Calculated properties

1. Al3In2N5 in R-3m: PBE G_H 133.1 GPa, VRH-averaged elastic modulus E 329.0 GPa, C11 410.3 GPa, C12 128.7 GPa, C13 78.15 GPa
2. BiNaO6Ti2 in R3, No. 146: MACE-MPA-0 (machine-learned potential) volume 12.1 Å^3/atom
3. BGeLiO4 in I-4, No. 82, +1.2% biaxial strain in the (001) plane: r2SCAN+D3(BJ) volume 10.0 Å^3/atom; vs observed: unstrained BGeLiO4 (I-4): volume 9.99 Å³/atom (diffraction)
4. MgZnO2 in P3m1, +2.4% biaxial strain in the (0001) plane, other dimensions held: PBE (remark: without LO-TO splitting) highest Γ-point phonon frequency 488 cm⁻¹
5. ordered Sn0.25Ge0.25Si0.5Te2 in P3, No. 143: revTPSS (remark: doubtful: it includes the strain energy of another functional's geometry) formation enthalpy 0.21 eV atom⁻¹
6. Al2FeLuO6 in R32, No. 155: r²SCAN (remark: not the ground state; doubtful: it includes the strain energy of another functional's geometry) formation enthalpy -2.99 eV atom⁻¹
7. cubic perovskite SrFeO3 in Pm-3m, no spin: PBEsol energy relative to the ferromagnetically initialized state 922.5 meV per Fe atom
8. BaCuP in P63/mmc, No. 194: PET-OMat-S (machine-learned potential) volume 23.7 Å^3/atom
9. Hf2N3V in P2/m, No. 10: PBEsol lattice constant a 5.402 Å, unit-cell parameter b 3.108 Å, lattice parameter c 7.576 Å, calculated density 11.75 g/cc, average nearest-neighbor distance 2.145 Å, conventional unit-cell parameter β 90.00 deg
10. tetragonal Al3Zr, at 5 GPa: PBEsol volume 16.4 Å^3/atom; vs observed: Al3Zr (I4/mmm) at ambient pressure: volume 17.34 Å³/atom (diffraction)
11. N6Nb5 in P63/mcm, No. 193, +2% biaxial strain in the (11-20) plane: r²SCAN volume 11.4 Å^3/atom; vs observed: unstrained N6Nb5 (P63/mcm): volume 11.02 Å³/atom (diffraction)
12. CdI2-type PdTe2: r2SCAN+rVV10 frequency of the lowest Γ-point optical mode (negative values denote imaginary frequencies) 72.49 cm⁻¹